formula; symmetry; case; functional; volume [Å^3/atom]; measured
orthorhombic GeHf3O8; Pmmm; -; MACE-MPA-0 (machine-learned potential); 12.1; -
monoclinic zinc tungsten oxide (ZnWO4); P2/c; -; MACE-MPA-0 (machine-learned potential); 11.6; volume = 11.07 Å³/atom (293 K, diffraction)
monoclinic PtZrS2Se2; C2/m; -; PBE+D3(BJ); 21.0; -
Cu2SbBr; P3m1; -; PBE+D3(BJ); 23.4; -
SnGeSe2; R-3m; +0.5% biaxial strain in the (0001) plane; PBE; 25.6; -
CsCdClI2; Pmmm; +0.5% biaxial strain in the (010) plane; PBE; 39.4; -
monoclinic lanthanum scandium nitride (La3Sc2N5); C2/m; +1% biaxial strain parallel to (001); PBEsol; 15.5; -
hexagonal vanadium tungsten molybdenum sulfide (V2WMoS8); P-6m2; -2% biaxial strain parallel to (0001); PBE+D3(BJ); 16.3; -